Calculated properties

NbCo2Ga [P4/mmm, No. 123] | PBE | calculated VBM–CBM gap 0.00 eV
In4GaAlN6 [P3m1] | HSE06 | calculated VBM–CBM gap 1.31 eV
SrPbTi2O6 [P4/mmm, No. 123], (001) biaxial strain, ε∥ = +2%, ε⊥ = 0 | PBEsol | calculated VBM–CBM gap 1.75 eV; vs experimental value: Pb0.5Sr0.5TiO3 (alloy): optical gap 3.55 eV (film)
InAl2PAs2 [Imm2, No. 44], (010) biaxial strain, ε∥ = +2.4%, ε⊥ = 0 | HSE06@PBE | calculated VBM–CBM gap 1.61 eV
fluorite CaF2, under biaxial strain of -1.2% in the (001) plane | HSE06@PBE | calculated VBM–CBM gap 9.57 eV; vs experimental value: unstrained CaF2 (Fm-3m): band gap 12.0 eV (298 K)
FeNi3Si8 [Cmmm, No. 65] | r2SCAN | calculated VBM–CBM gap 0.00 eV
Ca2TiSnO6 [P4/mmm, No. 123] | BLYP | calculated VBM–CBM gap 3.12 eV
SrI2 [Fm-3m, No. 225] | PBE | calculated VBM–CBM gap 3.17 eV
Mg2TiSiO6 [R3, No. 146], under biaxial strain of +1.6% in the (10-10) plane | r2SCAN | calculated VBM–CBM gap 3.83 eV
SnC [P63mc], started as P63mc (form 1) | PBE | calculated VBM–CBM gap 0.71 eV
SnSiGe [Cm], +1.6% biaxial strain in the (100) plane | PBEsol | calculated VBM–CBM gap 0.00 eV
RbLiTa2O6 [Pmm2], on the lattice of KLiTa2O6 | HSE06@PBE | calculated VBM–CBM gap 4.01 eV
ferroelectric LiNbO3 [R3c, No. 161], initial symmetry R3c | r2SCAN | calculated VBM–CBM gap 4.00 eV; vs experimental value: band gap 4.0 eV (approximate)
ordered GeS0.125Se0.875 [Pm, No. 6], (001) biaxial strain, ε∥ = +2.4%, ε⊥ = 0 | HSE06@PBE | calculated VBM–CBM gap 1.55 eV
ordered GeZr0.5Ti0.5O3 [I4mm, No. 107] | HSE06 | calculated VBM–CBM gap 2.48 eV
cubic perovskite CsCdF3 [Pm-3m, No. 221] | HSE06@PBE | calculated VBM–CBM gap 5.33 eV
BaCaTiNbO6 [P4mm, No. 99], under 5 GPa | PBE | calculated VBM–CBM gap 0.00 eV
ordered ZnSe0.25S0.75 [P-43m, No. 215], under 5 GPa | rSCAN | calculated VBM–CBM gap 2.63 eV
hexagonal Na3Sb [P63/mmc, No. 194], under biaxial strain of +1.2% in the (11-20) plane | HSE06@PBE | calculated VBM–CBM gap 0.96 eV; vs experimental value: Na3Sb (hexagonal, P63/mmc): band gap 1.1 eV (n-type photocathode)
BaZrO3 [Pm-3m, No. 221], at the lattice parameters of BaMoO3 | PBEsol | calculated VBM–CBM gap 3.25 eV; vs experimental value: unstrained BaZrO3 (Pm-3m): band gap 4.97 eV (powder, 295 K, diffuse reflectance)
Mg2ZnCl6 [C2/m, No. 12], (100) biaxial strain, ε∥ = +2%, ε⊥ = 0 | HSE06@PBE | calculated VBM–CBM gap 6.02 eV
perovskite MgGeO3, (001) biaxial strain, ε∥ = +1%, ε⊥ = 0 | LAK | calculated VBM–CBM gap 3.82 eV; vs experimental value: unstrained MgGeO3 (Pbca): optical gap 5.68 eV (polycrystal, 295 K, diffuse reflectance)
TaNbO5 [Cm, No. 8], under biaxial strain of -1.5% in the (001) plane | HSE06@PBE | calculated VBM–CBM gap 4.82 eV
SrPbTiSnO6 [P4/nmm] | PBE | calculated VBM–CBM gap 1.86 eV
PbWSe4 [I41/a, No. 88] | r2SCAN+rVV10 | calculated VBM–CBM gap 0.60 eV
GaAlO3 [R-3, No. 148], R-3 ordering, 38% unlike pairs | PBE0@PBE | calculated VBM–CBM gap 6.60 eV; vs experimental value: GaAlO3 (alloy, R-3c): band gap 6.45 eV (film, XPS energy-loss onset)
ordered Ba0.5Sr0.5F2 [Pmn21, No. 31], under +2.4% shear between [010] and [100] | PBE | calculated VBM–CBM gap 6.89 eV
LiCuIn2Te4 [I-4, No. 82] | PBE | calculated VBM–CBM gap 0.57 eV
CaFCl [P63/mmc, No. 194], (11-20) biaxial strain, ε∥ = +2%, ε⊥ = 0 | LDA | calculated VBM–CBM gap 5.08 eV
HfSn3S7Se [P3m1, No. 156] | LDA (VWN) | calculated VBM–CBM gap 0.26 eV
LiMgAs [F-43m], -0.75% uniaxial strain along [001] | GW (G₀W₀@PBE) | calculated VBM–CBM gap 1.99 eV
MnCd2Al [Fm-3m] | PBE | calculated VBM–CBM gap 0.00 eV